Calculations on NbMoO5 in Amm2 (at 4 GPa) with DFT (PBE) yield a mean atomic volume of 13 Å3/atom.

With PET-OMAD-S (machine-learned potential), we obtain for TaSbO5 in Cmmm a mean atomic volume of 19 Å3/atom.

With PBE+D3(BJ), we obtain for ordered AlSb0.75As0.25 in P-43m a hole eff. mass (directional harmonic avg.) of 0.183 m_e.

Calculations on ordered W0.75Mo0.25 in P2/m with DFT-LDA yield a mean density of states in a window of roughly ±0.2 eV centred on EF of 0.496 states/eV per atom.

With PBEsol+D3, we obtain for InB2N3 in P-6m2 a mean density of states in a window of roughly ±0.4 eV centred on EF of 0.320 states/eV per atom.

With DFT (PBE), we obtain for a sheet of SbBiSeTe2 (remark: doubtful) a VBM depth below vacuum of 5.2 eV.

Calculations on Sc2Ge2Te5 in P-3m1 with rev-vdW-DF2 yield a theoretical electronic band gap of 0.6 eV.

With DFT-LDA, we obtain for CsHgAs3O6 in R3 a theoretical lowest direct band-gap energy E_dir of 1.820 eV.

With r2SCAN meta-GGA, we obtain for ordered Ga1.5Al0.5BN3 in Amm2 a theoretical lowest direct band-gap energy E_dir of 1.909 eV.

With DFT (PBE), we obtain for Hf2NbC2N in I4mm a mean density of states in a window of roughly ±0.2 eV centred on EF of 0.293 states/eV per atom, a free-carrier plasma energy averaged over all directions of 5.733 eV, an intraband plasma energy for polarisation parallel to the basal plane of 6.456 eV, an unscreened plasma frequency along c of 3.903 eV, a mean ρ0 × λ over crystal directions of 11.04 10⁻¹⁶ Ω m² and a (ρλ)_ab of 9.068 10⁻¹⁶ Ω m².

Calculations on ordered Sn0.3Ge0.6Si0.1 in R3m (+1% equibiaxial strain in (0001)) with PW91 yield a mean density of states in a window of roughly ±0.2 eV centred on EF of 0.051 states/eV per atom.

With DFT (PBE), we obtain for La5ScO9 in P3m1 a theoretical electronic band gap of 3.3 eV.

Calculations on ScAlSi2O7 in C2 with DFT (PBE) yield a ⟨dNN⟩ (Al site, 6-fold coordination) of 1.948 Å.

With PET-OMat-S (machine-learned potential), we obtain for ordered Sn0.75Si1.25GeC in Pm (remark: without LO-TO splitting) a highest Γ-point phonon frequency of 814 cm^-1.

Calculations on Ru2Cu5Al5 in R3 (-2% biaxial strain in the (0001) plane) with PET-OMat-S (machine-learned potential) yield a mean atomic volume of 13 Å3/atom.

Calculations on La2RhZn in P4/mmm with PET-OMat-S (machine-learned potential) (remark: without LO-TO splitting) yield a highest Γ-point phonon frequency of 129 cm^-1.

Calculations on CdF2 in P42/mnm with r2SCAN+rVV10 yield a theoretical lowest direct band-gap energy E_dir of 3.443 eV. Experiment gives CdF2 (Fm-3m) a smallest direct gap of 8.7 eV.

Calculations on ZnNi2O4 in Fd-3m (collinear AFM, moments changing sign from one (001) plane to the next) with DFT (PBEsol) yield a mean atomic volume of 10 Å3/atom.

With PBE+D3(BJ), we obtain for K5Sr2As3 in I4/mmm (remark: doubtful: the gap is so narrow that the bands may be inverted) an average electron effective mass of 0.12 m_e.

With DFT-LDA, we obtain for Zn2GeSe3 in P3m1 an enthalpy of formation of -0.4 eV/atom.

Calculations on CaGa2 in P6/mmm (initial structure: P-3m1) with DFT (PBEsol) yield a ρ of 4.669 g/cm³, a ⟨dNN⟩ of 2.727 Å and a lattice constant c of 3.932 Å. In experiments on CaGa2 (P6/mmm), a = 4.323, c = 4.323 Å (AlB2 type).

Calculations on Ge3SO6 in Cmcm with rev-vdW-DF2 yield a lattice parameter a of 9.772 Å, a b lattice parameter of 11.06 Å, a lattice constant c of 5.493 Å, a ρ of 3.871 g/cm³, a ⟨dNN⟩ of 1.767 Å and a shortest Ge nearest-neighbour distance of 2.000 Å.

Calculations on Ga5AlN6 in P3m1 (-1.2% equibiaxial strain in (0001)) with GFN1-xTB (tight binding) yield a mean atomic volume of 13 Å3/atom.

With DFT (PBEsol), we obtain for CsSrCl3 in Cm (-1.5% uniaxial strain along [100]) a lattice parameter a of 7.838 Å, a b lattice parameter of 8.024 Å, a lattice constant c of 5.643 Å, a ρ of 3.058 g/cm³, a ⟨dNN⟩ of 2.981 Å and a shortest Cs nearest-neighbour distance of 3.681 Å.